BaCo2ZrO6 in P4/mmm; WC (remark: doubtful); electronic density of states near the Fermi level (within about 0.2 eV) 0.454 states/eV per atom
GeSSe in P-3m1; r2SCAN+rVV10; electronic density of states near the Fermi level (within about 0.2 eV) 0.146 states/eV per atom
MnIrB2P2 in P1; GGA-PBEsol (remark: doubtful); electronic density of states near the Fermi level (within about 0.2 eV) 0.192 states/eV per atom
B20 manganese monogermanide; GGA-PBEsol; electronic density of states near the Fermi level (within about 0.2 eV) 0.629 states/eV per atom; spin polarisation in the vicinity of the Fermi level 8.11 %; highest spin moment of any atom 1.970 μB; vs measured: ordered moment = 1.83 μB (B20 cubic, for Mn, 10 K, neutron powder diffraction)
CsCl-type YCu; r2SCAN meta-GGA; electronic density of states near the Fermi level (within about 0.2 eV) 0.561 states/eV per atom; Fermi-surface average of v_F 6.203 10⁵ m/s
elemental bismuth in C2/m; GGA-PBE (remark: doubtful); electronic density of states near the Fermi level (within about 0.2 eV) 0.592 states/eV per atom; Fermi-surface average of v_F 12.47 10⁵ m/s
L12 TiZn3 in Pm-3m; GGA-PBE; electronic density of states near the Fermi level (within about 0.2 eV) 0.817 states/eV per atom; Fermi-surface average of v_F 3.472 10⁵ m/s; Hill-averaged shear modulus G_H 43.18 GPa; isotropic Young's modulus in the Voigt–Reuss–Hill (VRH) scheme 113.2 GPa; C11 124.7 GPa; C12 86.96 GPa
Ta2Cr2TiC5 in I4/mmm; r2SCAN meta-GGA; electronic density of states near the Fermi level (within about 0.2 eV) 0.369 states/eV per atom; spin polarisation in the vicinity of the Fermi level 58.71 %; highest spin moment of any atom 2.477 μB
Al4Se3Te3 in P2/m, +1.5% biaxial strain in the (001) plane; DFT-LDA; electronic density of states near the Fermi level (within about 0.2 eV) 0.163 states/eV per atom
CdI2-type FeBr2 in P-3m1, on the lattice of CoBr2; GGA-PBE; electronic density of states near the Fermi level (within about 0.2 eV) 0.873 states/eV per atom; Fermi-surface average of v_F 1.384 10⁵ m/s; spin polarisation in the vicinity of the Fermi level -100 %; highest spin moment of any atom 3.381 μB; vs measured: unstrained FeBr2 (CdI2-type, P-3m1): ordered moment = 4.4 μB (for Fe)
CSi7 in P3m1; r2SCAN+rVV10; electronic density of states near the Fermi level (within about 0.2 eV) 0.066 states/eV per atom
FeCo2NiB4 in Pm, -1% biaxial strain in the (010) plane; DFT-LDA (remark: doubtful); electronic density of states near the Fermi level (within about 0.2 eV) 0.167 states/eV per atom
diindium tritelluride, 2D slab, on the lattice of Sb2Te3; GGA-PBEsol; electronic density of states near the Fermi level (within about 0.2 eV) 0.405 states/eV per atom
CuGaO2 in P4mm; r2SCAN+D3(BJ); electronic density of states near the Fermi level (within about 0.2 eV) 0.353 states/eV per atom; Fermi-surface average of v_F 5.234 10⁵ m/s
PbSi4CGe4 in R3m, at 2 GPa; GFN1-xTB (tight binding); electronic density of states near the Fermi level (within about 0.2 eV) 0.341 states/eV per atom
MnFe7 in P2/m, +2% biaxial strain in the (001) plane; GGA-PBE; electronic density of states near the Fermi level (within about 0.2 eV) 0.918 states/eV per atom; spin polarisation in the vicinity of the Fermi level 42.23 %; highest spin moment of any atom 2.383 μB; average in-plane stress (σ_xx + σ_yy)/2 (tensile > 0) 6.350 GPa
YHg in Pm-3m, +2% biaxial strain in the (001) plane; r2SCAN meta-GGA; electronic density of states near the Fermi level (within about 0.2 eV) 0.759 states/eV per atom; Fermi-surface average of v_F 4.794 10⁵ m/s; elastic strain energy 6.110 meV per atom; average in-plane stress (σ_xx + σ_yy)/2 (tensile > 0) 1.827 GPa
Sr2TiNbO6 in P4/mmm, +1.5% shear strain between [110] and [001]; AM05; electronic density of states near the Fermi level (within about 0.2 eV) 0.207 states/eV per atom; elastic strain energy 0.791 meV per atom; shear stress 1.357 GPa
VSnPtSe6 in P3m1; GGA-PBE; electronic density of states near the Fermi level (within about 0.2 eV) 0.355 states/eV per atom; spin polarisation in the vicinity of the Fermi level 70.34 %; highest spin moment of any atom 1.947 μB
CuSiN2 in I-42d, at 2.5 GPa; GGA-PBE (remark: doubtful); electronic density of states near the Fermi level (within about 0.2 eV) 0.437 states/eV per atom; spin polarisation in the vicinity of the Fermi level -32.54 %
LiTiO3 in P4mm; GGA-PBE; electronic density of states near the Fermi level (within about 0.2 eV) 0.525 states/eV per atom
TaNbCN in P3m1, +2.4% uniaxial strain along [0001]; SCAN; electronic density of states near the Fermi level (within about 0.2 eV) 0.513 states/eV per atom; Fermi-surface average of v_F 3.804 10⁵ m/s
RhCo in R-3m, at 1.5 GPa; DFT-LDA; electronic density of states near the Fermi level (within about 0.2 eV) 1.563 states/eV per atom; Fermi-surface average of v_F 3.821 10⁵ m/s; spin polarisation in the vicinity of the Fermi level -0.22 %; highest spin moment of any atom 1.166 μB
AuIn3 in C2/m, -2.25% biaxial strain in the (001) plane, other dimensions held; GGA-PBEsol; electronic density of states near the Fermi level (within about 0.2 eV) 0.382 states/eV per atom; average in-plane stress (σ_xx + σ_yy)/2 (tensile > 0) -2.377 GPa
Ga2NP in P-6m2; PBE+rVV10L (remark: doubtful); electronic density of states near the Fermi level (within about 0.2 eV) 0.070 states/eV per atom
TiWRh2 in P4/mmm, +1.6% biaxial strain in the (001) plane; GGA-PBEsol; electronic density of states near the Fermi level (within about 0.2 eV) 0.897 states/eV per atom; Fermi-surface average of v_F 3.625 10⁵ m/s; elastic strain energy 8.648 meV per atom; average in-plane stress (σ_xx + σ_yy)/2 (tensile > 0) 6.120 GPa
VW in Cmmm, -1.5% biaxial strain in the (001) plane; GGA-PBEsol; electronic density of states near the Fermi level (within about 0.2 eV) 0.905 states/eV per atom; Fermi-surface average of v_F 4.899 10⁵ m/s
barium manganese arsenide in I4/mmm, +0.5% biaxial strain in the (001) plane; GGA-PBEsol (remark: doubtful); electronic density of states near the Fermi level (within about 0.2 eV) 0.190 states/eV per atom
SnMoSe2Te2 in P-6m2; PBE+rVV10L; electronic density of states near the Fermi level (within about 0.2 eV) 0.311 states/eV per atom
Ru3Co2Ga5 in R-3m, +3% biaxial strain in the (0001) plane; GGA-PBE (remark: doubtful); electronic density of states near the Fermi level (within about 0.2 eV) 0.638 states/eV per atom
L10 FeNi in P4/mmm, -1% uniaxial strain along [110]; GGA-PBE; electronic density of states near the Fermi level (within about 0.2 eV) 0.615 states/eV per atom; Fermi-surface average of v_F 4.615 10⁵ m/s; spin polarisation in the vicinity of the Fermi level -27.46 %; highest spin moment of any atom 2.550 μB; elastic strain energy 0.319 meV per atom; applied uniaxial stress (σ > 0 for tension) -1.151 GPa; vs measured: unstrained Fe0.5Ni0.5 (alloy, Fm-3m): ordered moment = 2.54 μB (single crystal, for Fe, 300 K, disordered, neutron scattering)
HfTaC2 in P4/mmm; r2SCAN meta-GGA; electronic density of states near the Fermi level (within about 0.2 eV) 0.249 states/eV per atom; Fermi-surface average of v_F 8.556 10⁵ m/s